According to DFT-r2SCAN, Al4Si3 (P-4m2) has an enthalpy of formation of 0.15 eV atom⁻¹. According to DFT-r2SCAN, cubic Ca3Sc (I-43m) has an enthalpy of formation of 0.13 eV atom⁻¹. At the DFT-r2SCAN level, monoclinic YCuS2 (P2_1/c) shows an enthalpy of formation of -1.60 eV atom⁻¹. According to DFT-r2SCAN, hexagonal Cr5AlC4 (P6_3/mmc) has an enthalpy of formation of -0.01 eV atom⁻¹. According to DFT-r2SCAN, orthorhombic SrCdI4 (Cmcm) has an enthalpy of formation of -1.31 eV atom⁻¹. At the DFT-HSE06 level, monoclinic CsFeO2 (Cc) shows an enthalpy of formation of -1.74 eV atom⁻¹. At the DFT-r2SCAN level, Ni2AlSi (P63/mmc) shows an enthalpy of formation of -0.58 eV atom⁻¹. According to r2SCAN+rVV10, NiAu4S3 (C2/m) has an enthalpy of formation of -0.06 eV atom⁻¹. At the DFT-r2SCAN level, orthorhombic Ca2YP (Pnma) shows an enthalpy of formation of -0.76 eV atom⁻¹. At the r2SCAN+rVV10 level, triclinic BiInNbTe5 (P-1) shows an enthalpy of formation of -0.39 eV atom⁻¹. According to DFT-r2SCAN, cubic CoIrBe2 (Fm-3m) (no spin) has an enthalpy of formation of -0.40 eV atom⁻¹. According to DFT-r2SCAN, monoclinic Sr2Si (C2/m) (no spin) has an enthalpy of formation of -0.31 eV atom⁻¹. Measurements on Sr2Si (Pnma) find a formation enthalpy of -119.1 kJ/mol, or -0.4115 eV/atom (powder, 298 K, Knudsen effusion mass spectrometry and weight loss). According to r2SCAN+rVV10, rhombohedral In4Sb3 (R3m) has an enthalpy of formation of -0.10 eV atom⁻¹. According to r2SCAN+rVV10, hexagonal W3O4Se2 (P6_3/m) has an enthalpy of formation of -1.58 eV atom⁻¹. According to DFT-r2SCAN, GeTc2O6 (P-31m) has an enthalpy of formation of -1.66 eV atom⁻¹. According to r2SCAN+rVV10, rhombohedral Ge4As2S (R-3m) has an enthalpy of formation of 0.07 eV atom⁻¹. According to DFT-r2SCAN, orthorhombic Ca3Fe2B4C4AsP (Aea2) has an enthalpy of formation of -0.52 eV atom⁻¹. At the DFT-r2SCAN level, X1-Gd2SiO5 shows an enthalpy of formation of -3.57 eV atom⁻¹. At the DFT-HSE06 level, monoclinic LiMg2Si4N7 (P2_1) shows an enthalpy of formation of -1.24 eV atom⁻¹. According to DFT-r2SCAN, Sc3O5 (C2/m) has an enthalpy of formation of -3.50 eV atom⁻¹. At the DFT-r2SCAN level, WB4 (Immm) shows an enthalpy of formation of -0.12 eV atom⁻¹. At the DFT-r2SCAN level, orthorhombic Mn2RhPd2 (Cmmm) shows an enthalpy of formation of -0.30 eV atom⁻¹. According to r2SCAN+rVV10, Ag3PO4 (C2/c) (no spin) has an enthalpy of formation of -1.25 eV atom⁻¹. In experiments on Ag3PO4 (P-43n), the formation enthalpy is -988.31 kJ/mol. At the r2SCAN+rVV10 level, trigonal BiNbSbSe6 (P3m1) shows an enthalpy of formation of -0.38 eV atom⁻¹. At the r2SCAN+rVV10 level, monoclinic Cu2SnPS4F (P2_1) shows an enthalpy of formation of -0.69 eV atom⁻¹. At the r2SCAN+U level, monoclinic CuAuCrO5 (P2_1/m) shows an enthalpy of formation of -1.04 eV atom⁻¹. According to r2SCAN+rVV10, MoPNSe3 (C2/m) has an enthalpy of formation of -0.45 eV atom⁻¹. According to DFT-r2SCAN, TaNbSi2N6 (C2/c) has an enthalpy of formation of -1.13 eV atom⁻¹. According to r2SCAN+rVV10, monoclinic Cu2SnTaTe5 (P2_1/m) has an enthalpy of formation of -0.24 eV atom⁻¹. According to r2SCAN+rVV10, tetragonal Pd4Ag2Hg8Cd4S3 (P-4m2) has an enthalpy of formation of -0.25 eV atom⁻¹. According to r2SCAN+rVV10, orthorhombic GeO (Pnma) has an enthalpy of formation of -1.21 eV atom⁻¹. When GeO (phase not stated) is measured, the formation enthalpy is -62.6 kcal/mol (298.15 K, brown form). At the r2SCAN+rVV10 level, hexagonal CoTiW2S6 (P-62m) shows an enthalpy of formation of -0.86 eV atom⁻¹.